SnTi2 (space group P6_3/mmc, no. 194) / OFR2 / cell volume per atom: 17.9 Å³ per atom; vs expt.: volume 17.81 Å³/atom (diffraction)
AlGaN2 (space group P4/nmm, no. 129) / r2SCAN / lowest optical phonon frequency at Γ (imaginary shown as negative): 162.8 cm^-1 / directionally averaged lattice thermal conductivity κL at 300 K: 20.70 W/m·K / κL (⊥ c, 300 K): 22.97 W/m·K / c-axis component of the lattice thermal conductivity tensor at 300 K: 16.15 W/m·K / direction-averaged lattice contribution to the thermal conductivity at 300 K with every element isotopically pure: 20.82 W/m·K
Zr3SeTe5 (space group P3m1), -0.8% biaxial strain in the (0001) plane / HSE06+D3(BJ) / calculated energy gap: 0.00 eV
ScInW2O8 (space group P-3m1) / PBEsol / calculated min. direct gap: 3.297 eV
AgK3Na2Te3 (space group Amm2, no. 38) / HSE06 (remark: doubtful: the cell and its end members may not have kept one structure) / mixing energy relative to KNaTe and KAgTe in the P-62m structure: -0.228 meV atom⁻¹
LiNa2S4Sb (space group P-42m, no. 111) / PET-OMat-S (machine-learned potential) / G_VRH: 3.84 GPa / E_Hill: 9.92 GPa / single-crystal elastic constant C11: 20.18 GPa / single-crystal elastic constant C12: 2.26 GPa / single-crystal elastic constant C13: 2.06 GPa / single-crystal elastic constant C33: 19.02 GPa
Cu2Ru (space group P-3m1, no. 164) / PET-MAD-S 1.6 (machine-learned potential) / lowest optical phonon frequency at Γ (imaginary shown as negative): 99.74 cm^-1
B2Cs6OS5 (space group Pm, no. 6) / r2SCAN / ρ_calc: 2.431 g cm⁻³ / ⟨dNN⟩: 2.420 Å / lattice parameter a: 12.08 Å / b: 5.002 Å / c lattice constant: 12.67 Å / angle β between the conventional lattice vectors a and c: 117.3 °
Al2CuRh (space group P6_3mc, no. 186) / HSE06 (remark: without LO-TO splitting) / ω_max(Γ): 366 cm^-1
Al5Ge3 (space group P1, no. 1) / r2SCAN (remark: doubtful: it relaxed to a cell whose proportions differ from the given one's by over 8%) / ΔHf: 0.14 eV atom⁻¹
AlC2LiO6 (space group R-3, no. 148) / r2SCAN / electron effective mass: 1.13 m_0
CdN2Si (space group I-42d, no. 122), under biaxial strain of +1.2% in the (001) plane / PBEsol / cell volume per atom: 11.8 Å³ per atom